First-principles data

* CoP2O6 (cobalt metaphosphate) (No. 162), constrained to the CoAs2O6 lattice: r²SCAN second-order elastic constant C44 43.12 GPa, highest spin magnetic moment among all atomic sites 2.756 Bohr magnetons, isotropic Poisson ratio (VRH) 0.214, polycrystalline longitudinal elastic wave velocity vl 7.010 km s⁻¹, transverse sound velocity vt of the polycrystalline aggregate 4.230 km s⁻¹, elastic-constant Debye temperature TD 648.9 K
* CdHg2ZnTe4 (cadmium mercury zinc telluride) (No. 82): PBEsol second-order elastic constant C44 22.72 GPa, isotropic Poisson ratio (VRH) 0.336, polycrystalline longitudinal elastic wave velocity vl 3.069 km s⁻¹, transverse sound velocity vt of the polycrystalline aggregate 1.526 km s⁻¹, elastic-constant Debye temperature TD 159.4 K
* Cu2SrGeSb2 (No. 164): HSE06 second-order elastic constant C44 25.06 GPa, isotropic Poisson ratio (VRH) 0.303, polycrystalline longitudinal elastic wave velocity vl 3.723 km s⁻¹, transverse sound velocity vt of the polycrystalline aggregate 1.980 km s⁻¹, elastic-constant Debye temperature TD 231.8 K
* Co2Ag2Cu intermetallic (No. 160): MACE-MPA-0 (machine-learned potential) second-order elastic constant C44 37.66 GPa, isotropic Poisson ratio (VRH) 0.337, polycrystalline longitudinal elastic wave velocity vl 4.502 km s⁻¹, transverse sound velocity vt of the polycrystalline aggregate 2.232 km s⁻¹, elastic-constant Debye temperature TD 308.4 K
* WMoCo8Al2 intermetallic (No. 156): SevenNet-l3i5 (machine-learned potential) second-order elastic constant C44 24.80 GPa, isotropic Poisson ratio (VRH) 0.381, polycrystalline longitudinal elastic wave velocity vl 5.444 km s⁻¹, transverse sound velocity vt of the polycrystalline aggregate 2.389 km s⁻¹, elastic-constant Debye temperature TD 349.4 K
* CdCr2SnO6 (cadmium chromium tin oxide) (No. 146): r²SCAN second-order elastic constant C44 92.87 GPa, highest spin magnetic moment among all atomic sites 2.603 Bohr magnetons, isotropic Poisson ratio (VRH) 0.300, polycrystalline longitudinal elastic wave velocity vl 6.905 km s⁻¹, transverse sound velocity vt of the polycrystalline aggregate 3.690 km s⁻¹, elastic-constant Debye temperature TD 551.2 K
* Bi4As2Te3 (P-3m1): rVV10 second-order elastic constant C44 29.13 GPa, isotropic Poisson ratio (VRH) 0.245
* MgCd4O5 (I4/m): MACE-MPA-0 (machine-learned potential) second-order elastic constant C44 52.62 GPa, isotropic Poisson ratio (VRH) 0.327, polycrystalline longitudinal elastic wave velocity vl 5.153 km s⁻¹, transverse sound velocity vt of the polycrystalline aggregate 2.614 km s⁻¹, elastic-constant Debye temperature TD 372.4 K
* MgZnHg2Te4 (magnesium zinc mercury telluride) (No. 121): PET-MAD-S 1.6+D3(BJ) (machine-learned potential) second-order elastic constant C44 22.54 GPa, isotropic Poisson ratio (VRH) 0.341, polycrystalline longitudinal elastic wave velocity vl 3.142 km s⁻¹, transverse sound velocity vt of the polycrystalline aggregate 1.543 km s⁻¹, elastic-constant Debye temperature TD 161.5 K
* La2Au6Al intermetallic (No. 164): PBEsol second-order elastic constant C44 32.66 GPa, isotropic Poisson ratio (VRH) 0.397, polycrystalline longitudinal elastic wave velocity vl 3.252 km s⁻¹, transverse sound velocity vt of the polycrystalline aggregate 1.347 km s⁻¹, elastic-constant Debye temperature TD 164.6 K
* AgGdOTe (No. 129): PBEsol second-order elastic constant C44 33.44 GPa, highest spin magnetic moment among all atomic sites 6.842 Bohr magnetons, isotropic Poisson ratio (VRH) 0.288, polycrystalline longitudinal elastic wave velocity vl 3.874 km s⁻¹, transverse sound velocity vt of the polycrystalline aggregate 2.113 km s⁻¹, elastic-constant Debye temperature TD 258.7 K
* Pt2Ag3 intermetallic (No. 139): MACE-MPA-0 (machine-learned potential) second-order elastic constant C44 52.01 GPa, isotropic Poisson ratio (VRH) 0.349, polycrystalline longitudinal elastic wave velocity vl 3.591 km s⁻¹, transverse sound velocity vt of the polycrystalline aggregate 1.728 km s⁻¹, elastic-constant Debye temperature TD 225.8 K
* In7GaP5As3 (P3m1): PET-OMat-S+D3(BJ) (machine-learned potential) second-order elastic constant C44 24.64 GPa, isotropic Poisson ratio (VRH) 0.294, Vickers hardness (empirical model) 4.418 GPa, polycrystalline longitudinal elastic wave velocity vl 4.479 km s⁻¹, transverse sound velocity vt of the polycrystalline aggregate 2.417 km s⁻¹, elastic-constant Debye temperature TD 271.2 K
* double perovskite WCoBa2O6: r²SCAN second-order elastic constant C44 93.34 GPa, highest spin magnetic moment among all atomic sites 2.692 Bohr magnetons, isotropic Poisson ratio (VRH) 0.364, polycrystalline longitudinal elastic wave velocity vl 5.133 km s⁻¹, transverse sound velocity vt of the polycrystalline aggregate 2.376 km s⁻¹, elastic-constant Debye temperature TD 336.8 K; vs experimental value: ordered moment 2 μB (cubic double perovskite, rock-salt ordered, powder, for Co, 2 K, neutron diffraction)
* MgSc2SiO6 (R-3): MACE-MPA-0 (machine-learned potential) second-order elastic constant C44 75.70 GPa, isotropic Poisson ratio (VRH) 0.235, polycrystalline longitudinal elastic wave velocity vl 8.246 km s⁻¹, transverse sound velocity vt of the polycrystalline aggregate 4.855 km s⁻¹, elastic-constant Debye temperature TD 738.6 K
* Co4Pt5Cd intermetallic (No. 123): PET-OMat-S (machine-learned potential) second-order elastic constant C44 80.47 GPa, isotropic Poisson ratio (VRH) 0.311, polycrystalline longitudinal elastic wave velocity vl 4.215 km s⁻¹, transverse sound velocity vt of the polycrystalline aggregate 2.210 km s⁻¹, elastic-constant Debye temperature TD 303.4 K